DFT results

According to SevenNet-l3i5 (machine-learned potential), La2CoO4 (space group #139) has a bulk modulus B of 122 GPa. At the PBE+D3(BJ) level, Hf2ZrTiS8 (space group P2/m) shows a bulk modulus B of 40 GPa. At the PET-OMat-S (machine-learned potential) level, Ti2Ru2CN (space group #119) shows a bulk modulus B of 200 GPa. According to PBE+D3(BJ), In4Se3S (space group #156) has a bulk modulus B of 27 GPa. At the PET-OMat-S (machine-learned potential) level, 2H-SiC (space group #186) shows a bulk modulus B of 209 GPa. Experimentally, SiC (cubic, F-43m) has a bulk modulus of 210 GPa (293 K, polycrystal average from single-crystal data). At the GFN1-xTB (tight binding) level, In2PAs (space group #115) shows a bulk modulus B of 60 GPa. At the PBE+D3(BJ) level, CaAgAs (space group #194) (constrained to the SrAgAs lattice) shows a bulk modulus B of 38 GPa. At the MACE-MPA-0 (machine-learned potential) level, Heusler Ni2MgSn shows a bulk modulus B of 117 GPa. According to PBEsol, SrCdO2 (space group #123) (constrained to the SrFeO2 lattice) has a bulk modulus B of 221 GPa. According to PET-MAD-S 1.6 (machine-learned potential), ScInN2 (space group #12) has a bulk modulus B of 193 GPa. According to MACE-MPA-0 (machine-learned potential), Ba2LaTaS6 (space group #225) (P = 4 GPa) has a bulk modulus B of 80 GPa. According to r²SCAN, KCdBi (space group #129) has a bulk modulus B of 22 GPa. At the PET-OMat-S (machine-learned potential) level, La2CoMnO6 (space group #225) shows a bulk modulus B of 159 GPa. According to SevenNet-l3i5 (machine-learned potential), V3WO8 (space group #10) (remark: doubtful: it relaxed to a cell whose proportions differ from the given one's by over 8%) has a bulk modulus B of 187 GPa. At the PBE level, Pd shows a bulk modulus B of 171 GPa. Experimentally, it has a bulk modulus of 181 GPa (fcc). According to SevenNet-0 (machine-learned potential), TiWSi4 (space group #38) has a bulk modulus B of 172 GPa. According to MACE-MPA-0 (machine-learned potential), Al2AsSb (space group P3m1) has a bulk modulus B of 61 GPa. At the SevenNet-l3i5 (machine-learned potential) level, HfZrGe2O8 (space group #8) shows a bulk modulus B of 163 GPa. At the PET-OMAD-S (machine-learned potential) level, SOD-MgO shows a bulk modulus B of 97 GPa. In experiments on MgO (Fm-3m), the bulk modulus is 160.3 GPa (ground-state structure, not zinc-blende). At the PET-OMAD-S (machine-learned potential) level, La3Ge2N3O4 (space group #71) shows a bulk modulus B of 212 GPa. At the PBE level, NbAs (space group #109) shows a bulk modulus B of 162 GPa. Experimentally, it has a bulk modulus of 179.6 GPa (tetragonal, powder, 300 K, high-pressure XRD). At the PET-OMAD-S (machine-learned potential) level, BiInS3 (space group R3c) shows a bulk modulus B of 60 GPa. According to PET-OMAD-S (machine-learned potential), Hf2ZrTiSi4 (space group #6) has a bulk modulus B of 144 GPa. According to PET-OMat-S (machine-learned potential), InSb (space group #194) has a bulk modulus B of 44 GPa. Experiment gives InSb (zincblende, F-43m) a bulk modulus of 47 GPa.